Calculated properties

thiogallate-type cadmium aluminum selenide, gold substitutional on cadmium (Au_{Cd}), site fraction 1/5
functional: DFT-PBEsol
remark: doubtful: the moment doesn't fit the electron count, so bands are partly filled on this k-mesh
net spin magnetisation per cell: 0.557 μ_B
max. atomic spin moment ms: 0.119 μ_B

Al4PAs3 [Pmm2]
functional: DFT-PBEsol
average volume per atom: 22.3 Å³ per atom

Al4HfTiO10 [Amm2], nitrogen substitutional on oxygen (N_{O}) (next to 2 Al and 2 Hf), doped with 10% nitrogen
functional: revTPSS
net spin magnetisation per cell: 0.944 μ_B
max. atomic spin moment ms: 0.477 μ_B

α-strontium disilicide
functional: MACE-MPA-0+D3(BJ) (machine-learned potential)
E_f: -0.42 eV/atom
measured: SrSi2 (I41/amd): formation enthalpy = -120.9 kJ/mol (298 K, Knudsen effusion mass spectrometry and weight loss)

BiSb3Te6 [Cm], 2D form, layer count 2
functional: PBE+D3(BJ)
conduction band minimum below the vacuum level: 4.15 eV

B33 ZrNi(0 0 1), film thickness 10.1 Å
functional: SevenNet-0 (machine-learned potential)
surface energy σ: 1.72 J m-2

CdZnSeTe(11-20) [R3m], film thickness 8.8 Å
functional: DFT-PBE
ionization potential: 5.49 eV

Mo3InSe3 [P63/m], Sb substituting for Mo, 1 in 12
functional: DFT (LDA)
remark: doubtful: it includes the strain energy of another functional's geometry
ΔE_sub: 2.63 eV

PbSiGe2(11-20) [P3m1], film thickness 10.4 Å
functional: DFT (LDA)
remark: doubtful: it includes the strain energy of another functional's geometry
surface energy σ: 0.73 J m-2

AlHf2VO8 [I-4]
functional: PBE0
calculated max. energy gap near EF: 3.813 eV
calculated E_LUMO − E_HOMO: 3.813 eV

rock-salt hafnium carbide [Fm-3m], zirconium substitutional on hafnium (Zr_{Hf}), site fraction 1/16
functional: DFT-PBE
remark: doubtful
density of states N(E) averaged over approximately EF ± 0.4 eV: 0.141 states/eV per atom

Si2CGe [P-4m2], gallium substitutional on silicon (Ga_{Si}), doped with 25% gallium
functional: DFT-PBEsol
density of states N(E) averaged over approximately EF ± 0.4 eV: 0.142 states/eV per atom

CdSnSb2 [R3m]
functional: DFT-PBEsol
density of states N(E) averaged over approximately EF ± 0.4 eV: 0.239 states/eV per atom

Cr3NiSb4(10-10) [P-3m1], film thickness 6.8 Å
functional: DFT-PBEsol
density of states N(E) averaged over approximately EF ± 0.2 eV: 0.593 states/eV per atom
spin polarisation near the Fermi level: 32.79 %
max. atomic spin moment ms: 3.130 μ_B

Nb5Te4 [I4/m]
functional: DFT-PBEsol
E_f: -0.42 eV/atom

indium(0001) [P6_3/mmc], film thickness 13.8 Å
functional: r2SCAN+rVV10
surface energy σ: 0.53 J m-2
measured: In (I4/mmm): mean surface energy = 0.63 J/m² (generally measured just below the melting point)

wurtzite indium antimonide(10-10), film thickness 7.9 Å
functional: DFT (LDA)
calculated direct band gap: 0.708 eV
measured: bulk InSb (sphalerite, F-43m): band gap = 0.18 eV (at Γ)

Li2ScInO4 [I-4m2]
functional: DFT (r2SCAN)
harmonic mean of the directional hole effective masses: 0.857 m_0
Voigt–Reuss–Hill shear modulus: 67.89 GPa
polycrystalline Young's modulus (Hill): 169.9 GPa
C11: 256.9 GPa
C12: 144.1 GPa

barium [Im-3m]
functional: DFT (r2SCAN)
density of states N(E) averaged over approximately EF ± 0.4 eV: 1.413 states/eV per atom

Sc2SbAsSe4Te2 [Pm]
functional: DFT (LDA)
harmonic mean of the directional hole effective masses: 0.178 m_0
enthalpy of mixing ΔH_mix from the R3m end members ScSbSe2Te and ScAsSe2Te: 3.216 meV atom⁻¹

ZrMoN2 [P3m1], neutral molybdenum vacancy (V_{Mo}), biaxial ε∥ = -0.5%, (0001) plane in the ordered lattice's basis, cell size 36 atoms, μi at pure-element values
functional: PET-OMat-S (machine-learned potential)
E_f: -0.25 eV

MgCu2TiO4 [C2/m]
functional: DFT-PBE
electron effective mass m*: 0.82 m_0

HfPtSe3Te [Pm]
functional: rev-vdW-DF2
average volume per atom: 23.9 Å³ per atom

In2AlP2Sb(1 0 0) [Imm2], film thickness 4.2 Å
functional: DFT-PBEsol
ionization potential: 5.12 eV

Ga2AlP3 [Imm2]
functional: PET-OMat-S (machine-learned potential)
average volume per atom: 20.9 Å³ per atom

CdHg2ZnS4 [Amm2]
functional: DFT-PBEsol
mean Hg–neighbor distance (4 nearest neighbors): 2.543 angstrom

RbKS3 [Cmc2_1]
functional: revTPSS
electron effective mass m*: 0.64 m_0

Co2NiCu2 [P3m1], lithium substitutional on copper (Li_{Cu}) (site 4 of 4), doped with 8.33% lithium
functional: DFT-PBEsol
unit-cell parameter a: 2.472 angstrom
cell length c: 20.31 angstrom
mean distance between the dopant and its 12 nearest neighbours: 2.506 angstrom
relative change in volume per atom: -0.043 %

SnGeN2(0 1 0) [Ima2], film thickness 11.5 Å
functional: HSE06+D3(BJ)
ionization potential: 4.79 eV

Cs2AgGaCl6 [P-3m1]
functional: DFT (LDA)
remark: without LO-TO splitting
highest Γ-point phonon frequency: 279 cm⁻¹

magnesium tantalate(0 0 1) [P4_2/mnm], film thickness 9.3 Å
functional: DFT-PBE
calculated bandgap energy: 2.63 eV
measured: bulk MgTa2O6 (P42/mnm): band gap = 4.28 eV (absorption edge in optical transmission)

TaNbC2 [P1], molybdenum substitutional on niobium (Mo_{Nb}) (site 2 of 3), site fraction 1/6
functional: DFT (r2SCAN)
ΔE_sub: 1.56 eV